Calculated properties

formula, space group, case, functional, result, observed
tetragonal MoGe2, -, -, PBEsol, ΔHf -0.24 eV/atom, -
Mg2Zn3S4Se, "R3m, No. 160", -, PBEsol, a-axis length 3.911 Å; cell length c 47.95 Å; mass density 3.544 g/cm^3; average nearest-neighbour interatomic distance 2.354 Å; minimum distance from Mg to its nearest neighbors 2.408 Å; longest Mg bond length in the first coordination shell 2.577 Å, -
Fe2RhCo, "Cmmm, No. 65", -, r²SCAN+rVV10, N(E) within ~0.2 eV of EF 0.646 states/eV per atom; DOS spin polarization near EF -62.81 %; maximum site-projected spin moment 3.164 Bohr magnetons, -
ZnSnN2, "P3m1, No. 156", -, PBE, mass density 6.301 g/cm^3; average nearest-neighbour interatomic distance 2.061 Å; a-axis length 3.416 Å; cell length c 5.530 Å; Zn-site bond length averaged over the 4 nearest neighbours 2.068 Å, -
LuAlO3, "R3c, No. 161", +1.6% (0001) biaxial strain, LAK, V/N 10.5 Å³ per atom, -
HfVZr2S8, "C2/m, No. 12", -, PBE, mass density 4.148 g/cm^3; average nearest-neighbour interatomic distance 2.473 Å; a-axis length 12.16 Å; lattice constant b 7.393 Å; cell length c 7.088 Å; angle β between the conventional lattice vectors a and c 122.9 deg, -
Zn5Se2Te3, "C2/m, No. 12", -, r2SCAN, ΔHf -0.33 eV/atom, -
Rb3K3Au2O2, P-4m2, -, r2SCAN, calculated VBM–CBM gap 0.39 eV, -
wurtzite CdTe, P63mc, -, PBEsol, V/N 34.2 Å³ per atom, CdTe (F-43m): volume = 34.01 Å³/atom (diffraction)
Zn3S2Se, "P3m1, No. 156", +2.4% (11-20) biaxial strain, Stillinger-Weber (force field), V/N 21.4 Å³ per atom, -
CaPb2Sn3O9, P4mm, -, HSE06, calculated VBM–CBM gap 2.76 eV, -
Nb3WO8, "P2/m, No. 10", [010] axis strained uniaxially by -3%, PBEsol, N(E) within ~0.4 eV of EF 0.398 states/eV per atom; uniaxial stress (tension positive) -10.51 GPa, -
HfZr2Se6, "Immm, No. 71", -, PBE, V/N 23.6 Å³ per atom, -
ZnPbS2, P4mm, -, LDA, mean Fermi speed 4.756 10⁵ m/s, -
Hf3WO8, "Pmmm, No. 47", +2% (001) biaxial strain, CHGNet 0.3.0 (machine-learned potential), total energy per atom referenced to zero strain 7.556 meV per atom; average in-plane stress (σxx + σyy)/2 (tensile > 0) 5.487 GPa, -
TiAs, Fm-3m, on the lattice of ZrAs, WC, N(E) within ~0.2 eV of EF 0.975 states/eV per atom; mean Fermi speed 3.675 10⁵ m/s, -